TaNbAsP in Cm, No. 8, SL with (m, n) = (1, 1) | DFT-r2SCAN | formation energy from the elements -0.9 eV/atom
Mn2FeIr2CoAlGa in P-4m2, No. 115, SL with (m, n) = (2, 2) | DFT-PBEsol | formation energy from the elements -0.3 eV/atom
HfZrCN in P-3m1, No. 164, SL with (m, n) = (4, 4) | DFT-r2SCAN | formation energy from the elements -1.5 eV/atom
HfZrTi2Te8 in P2/m, No. 10, SL with (m, n) = (1, 1) | r2SCAN-L (remark: doubtful: it includes the strain energy of another functional's geometry) | formation energy from the elements -0.9 eV/atom
Fe3CoPd2 in P2/m | DFT-r2SCAN (remark: doubtful: it includes the strain energy of another functional's geometry) | formation energy from the elements -0.1 eV/atom
La4Se3S3 in Pm, 1 + 1 superlattice | DFT-r2SCAN | formation energy from the elements -2.4 eV/atom
potassium tetrachloroaurate(III) in C2/c, No. 15 | PET-OMAD-S+D3(BJ) (machine-learned potential) | formation energy from the elements -1.0 eV/atom; vs lab value: KAuCl4 (P21/c): formation enthalpy = -609 kJ/mol (isoperibol solution calorimetry)
HfTiGe in P4/nmm | rSCAN (remark: doubtful: it includes the strain energy of another functional's geometry) | formation energy from the elements -0.7 eV/atom
PdAuNiSn2 in P3m1, No. 156 | DFT-PBEsol | formation energy from the elements -0.3 eV/atom
IrCoGe in P4/nmm, No. 129 | DFT (LDA) (remark: doubtful: it includes the strain energy of another functional's geometry) | formation energy from the elements -0.1 eV/atom
ordered Zr0.5Ti0.5Te in P-6m2, No. 187, SL with (m, n) = (2, 2) | DFT-PBEsol | formation energy from the elements -0.9 eV/atom
CuAgAlFeS4 in I-4, No. 82, SL with (m, n) = (1, 1) | SevenNet-l3i5 (machine-learned potential) (remark: not the ground state) | formation energy from the elements -0.5 eV/atom
L12 Pt3Ag in Pm-3m | DFT-r2SCAN | formation energy from the elements 0.0 eV/atom
Ca2SiGeO6 in Fm-3m, 1 + 1 superlattice | SCAN | formation energy from the elements -2.8 eV/atom
Mn5Fe in Cmmm | DFT-PBEsol (remark: doubtful) | formation energy from the elements 0.0 eV/atom
IrAl2 in Fm-3m, No. 225 | DFT-PBEsol | formation energy from the elements -0.6 eV/atom
In2BPBi2 in I-4m2 | vdW-DF-cx (remark: doubtful: it includes the strain energy of another functional's geometry) | formation energy from the elements 0.4 eV/atom
TiCdMg2 in P4/mmm, No. 123 | DFT-PBEsol | formation energy from the elements 0.0 eV/atom
CaCo2SiGe in I4mm | DFT-PBEsol | formation energy from the elements -0.6 eV/atom
RbKH2S2O6 in P1, No. 1, SL with (m, n) = (1, 1) | DFT-r2SCAN | formation energy from the elements -1.5 eV/atom
Sn3SSeTe in Imm2, No. 44 | DFT-HSE06 | formation energy from the elements -0.3 eV/atom
VPdAu in Pmmm, No. 47, SL with (m, n) = (1, 1) | DFT (LDA) (remark: doubtful: it includes the strain energy of another functional's geometry) | formation energy from the elements -0.2 eV/atom
ordered Cr2As0.5P0.5 in P4/mmm, No. 123, SL with (m, n) = (1, 1) | DFT-r2SCAN (remark: not the ground state; doubtful) | formation energy from the elements 0.0 eV/atom
Ti2CoAl2 in I4mm, No. 107 | GAM | formation energy from the elements -0.4 eV/atom